formula & space group & system & theory & remark & mean atomic volume [Å3/atom] & experiment \\
\hline
PbSnAuSr & Amm2, no. 38 & 1 + 1 superlattice & PBEsol & - & 28.3 & - \\
ST12 elemental silicon & - & - & GFN1-xTB (tight binding) & - & 20.2 & Si (Fd-3m): volume 20.02 Å³/atom (298 K, diffraction) \\
VCrPt2 & P4/mmm & 1 + 1 superlattice & optB86b-vdW & - & 13.7 & - \\
Sr$_2$Sb$_2$O$_4$BrCl & Pm, no. 6 & 1 + 1 superlattice & HSE06 & - & 22.1 & - \\
TaScN$_2$ & R3m, no. 160 & - & HSE06 & - & 10.8 & - \\
LaYTa2O8 & P2 & 1 + 1 superlattice & PBEsol & - & 12.8 & - \\
Ag$_2$AuPt & R$\bar{3}$m, no. 166 & 4 + 4 superlattice & PBEsol & - & 16.2 & - \\
TaPt3 & P-6m2 & - & MACE-MPA-0 (machine-learned potential) & - & 16.2 & TaPt3 (Pmmn): volume 15.39 Å³/atom (diffraction) \\
PdTeSe & P$\bar{3}$m1, no. 164 & 2 + 2 superlattice & r2SCAN+D3(BJ) & - & 22.1 & - \\
CoGaGe & Pnma & - & PBEsol & - & 14.3 & - \\
InCu$_2$Zr$_3$ & P4/mmm, no. 123 & - & BEEF-vdW & - & 19.3 & - \\
CuLiSiS$_3$ & P1, no. 1 & 1 + 1 superlattice & PBEsol & - & 18.0 & - \\
NiFeRh$_2$Zr$_8$ & P42$_1$2, no. 90 & 2 + 2 superlattice & PET-OMat-S (machine-learned potential) & - & 19.3 & - \\
Ag$_2$Sb$_2$TeSe & P2$_1$/c, no. 14 & 2 + 2 superlattice & r2SCAN & - & 31.3 & - \\
GaPd$_2$Sr$_2$ & Fdd2, no. 43 & - & r2SCAN & - & 24.3 & - \\
AuTa$_3$ & P4/mmm, no. 123 & - & LDA & - & 17.1 & AuTa3 (Pm-3n): volume 17.78 Å³/atom (diffraction) \\
NiCuCoSi$_3$ & R3m, no. 160 & - & PBEsol & - & 12.8 & - \\
In$_3$Ir$_2$ & P$\bar{3}$m1, no. 164 & - & HSE06 & - & 19.3 & - \\
BaSr3In4P4 & I4mm & - & PET-MAD-S 1.6 (machine-learned potential) & - & 30.2 & - \\
Al2PBi & R-3m & - & r2SCAN & - & 20.7 & - \\
SrBaO$_4$ & P$\bar{1}$, no. 2 & 2 + 2 superlattice & HSE06 & doubtful: two programs disagree under PBEsol & 15.6 & - \\
LaFe2Sn2 & I4/mmm & - & PBEsol & - & 21.0 & - \\
AuBaP & I$\bar{4}$m2, no. 119 & - & r2SCAN & - & 25.8 & - \\
Cu$_2$NiLa & R3m, no. 160 & - & r2SCAN & - & 17.9 & - \\
ZrTiGaC & Pm & 1 + 1 superlattice & r2SCAN & - & 15.2 & - \\
Pt3Au & Pm-3m & - & PBEsol & - & 15.5 & - \\
Ti$_3$Ta$_3$Ge$_2$ & R$\bar{3}$, no. 148 & 2 + 2 superlattice & PET-MAD-S 1.6 (machine-learned potential) & - & 16.4 & - \\
Rb$_6$TeSe$_5$ & P31m, no. 157 & - & PET-OMat-S+D3(BJ) (machine-learned potential) & - & 39.7 & - \\
Ti2CdAu & Pmm2 & 3 + 3 superlattice & r2SCAN & - & 17.7 & - \\
NiZr$_4$ & I4/m, no. 87 & - & r2SCAN & - & 20.3 & - \\
AgInSeS & R3m & 1 + 1 superlattice & r2SCAN & - & 21.3 & - \\
Cd$_2$Au$_2$ScY & P4/mmm, no. 123 & 3 + 3 superlattice & PBEsol & - & 20.3 & - \\